Computed values

| Crystal | Symmetry | Theory | Calculated least direct gap [eV] | Density [g/cm³] | measured |
|---|---|---|---|---|---|
| Ba3GeO | P63/m, no. 176 | DFT-HSE06 | 1.13 | 5.32 | Ba3GeO (Pnma): optical gap 0.58 eV (at an unstated temperature, by diffuse reflectance, on a polycrystal) |